Calculated properties

Calculations on TiHf2VO8 (C222) (same cell size and shape as TiHf2NbO8) with PBEsol yield a magnetization M of 0.08 μB per atom.

Calculations on Ta4CrFe3 (P4/mmm) with PBEsol yield a magnetization M of 0.23 μB per atom.

With BLYP+SOC, we obtain for CoRu2Ag (P4/mmm) (remark: doubtful) a magnetization M of 0.19 μB per atom.

Calculations on Mn2SiGe (P21) (biaxial ε∥ = -1.6%, (001) plane) with r²SCAN yield a magnetization M of 1.04 μB per atom. In the lab, unstrained MnSi0.5Ge0.5 (alloy, B20 cubic chiral, P213) shows a saturation moment per atom of 0.5 μB (high-field magnetization).

Calculations on MnPt2Sb (Fm-3m) with PBEsol yield a magnetization M of 1.04 μB per atom.

With HSE12s, we obtain for ZnCoS2 (P-4m2) (same cell size and shape as ZnCoSe2) a magnetization M of 0.00 μB per atom.

Calculations on MnNiSi (P63/mmc) with PBEsol+SOC yield a magnetization M of 0.78 μB per atom. Experiment gives MnNiSi (Pnma) a net moment of 0.873 μB/atom.

With HSE06, we obtain for FePtO4 (Imm2) a magnetization M of 0.00 μB per atom.